Simulation summary

Crystal; Symmetry; Case; Method; Remark; Result; expt.
α-cristobalite germanium dioxide; -; -; PET-OMAD-S (machine-learned potential); -; average volume per atom 14.8 A^3/atom; GeO2 (P42/mnm): volume 9.23 Å³/atom (diffraction)
trigonal Zr3SeTe5; No. 156; (0001) plane strained biaxially by -0.8%; r2SCAN+D3(BJ); without LO-TO splitting; highest Γ-point phonon frequency 238 cm-1; -
hcp strontium; -; -; BLYP; -; "density of states within about 0.2 eV of the Fermi energy 1.233 states/eV per atom; avg. Fermi velocity v_F 1.766 10⁵ m/s"; -
orthorhombic YSI; No. 59; -; r2SCAN+D3(BJ); -; theoretical band-gap energy 3.02 eV; -
Ni4MgIn5Sn2; P-42m; -; PET-OMat-S (machine-learned potential); -; bulk elastic modulus 75 GPa; -
cubic TiRhCo4; No. 216; -; DFT (PBEsol); -; E_form -0.21 eV per atom; -
tetragonal Mn2NiGe; No. 123; -; SOGGA; -; "density of states within about 0.4 eV of the Fermi energy 0.953 states/eV per atom; spin polarization ratio near the Fermi energy -30.83 %; largest local magnetic moment (spin contribution) 2.813 Bohr magnetons"; -
rhombohedral ordered Mg0.75Cd0.25O; No. 166; -; DFT (PBEsol); -; static dielectric constant 12.8; -
tetragonal Ti3Pt4; No. 139; -; hybrid DFT (HSE06); -; average volume per atom 15.8 A^3/atom; -
BaPd2Ge; R-3m; -; hybrid DFT (HSE06); without LO-TO splitting; highest Γ-point phonon frequency 190 cm-1; -
In6P3Sb2As; C2/m; -; DFT (LDA); -; average volume per atom 22.6 A^3/atom; -
orthorhombic Ge2Sn4SiC; No. 38; uniaxial strain ∥ [100]: -1.6%; hybrid DFT (HSE06); -; theoretical band-gap energy 0.00 eV; -
hexagonal TaNb5N6; No. 189; -; PET-OMat-S (machine-learned potential); -; "VRH shear modulus G 177.1 GPa; VRH-averaged elastic modulus E 450.3 GPa; stiffness matrix element C11 550.4 GPa; stiffness matrix element C12 228.7 GPa; stiffness matrix element C13 195.3 GPa; stiffness matrix element C33 615.6 GPa"; -
WRu2Pt; P4/mmm; -; hybrid DFT (HSE06); doubtful: it includes the strain energy of another functional's geometry; E_form -0.24 eV per atom; -
rhombohedral trinickel boride; No. 167; -; DFT (PBEsol); -; average volume per atom 9.7 A^3/atom; Ni3B (Pnma): volume 9.48 Å³/atom (293 K, diffraction)
monoclinic ordered HfTa1.5Nb0.5C2; No. 5; -; DFT (r2SCAN); -; "mean Nb–neighbor distance (4 nearest neighbors) 2.191 Å; mean Ta–neighbor distance (4 nearest neighbors) 2.175 Å"; -
tetragonal YTaAs; No. 139; -; MS-B86bl; -; average volume per atom 20.3 A^3/atom; -
cubic Ag3VTe4; No. 215; -; PET-OMat-S (machine-learned potential); -; E_form -0.18 eV per atom; -
cubic magnesium peroxide; -; uniaxial strain ∥ [001]: +1.5%; DFT (PBEsol); without LO-TO splitting; highest Γ-point phonon frequency 900 cm-1; -
orthorhombic TiCuAl4; No. 38; -; HISS; -; theoretical band-gap energy 0.00 eV; -
rhombohedral ordered Mg0.25Hg0.25Zn0.5S; No. 160; (0001) plane strained biaxially by -1.2%; DFT (PBEsol); -; lowest zone-center optical phonon frequency (negative if imaginary) 30.24 cm-1; -
trigonal CsLiHgF6; No. 149; -; DFT (PBEsol); -; density of states within about 0.2 eV of the Fermi energy 1.102 states/eV per atom; -
HfZr2Ni; P4/mmm; on the lattice of HfZr2Pd; hybrid DFT (HSE06); -; "density of states within about 0.2 eV of the Fermi energy 0.889 states/eV per atom; avg. Fermi velocity v_F 3.044 10⁵ m/s"; -
cubic tungsten dioxide; No. 225; +1% equibiaxial strain in (001), other strain components zero; DFT (PBEsol); -; lowest zone-center optical phonon frequency (negative if imaginary) -200.6 cm-1; -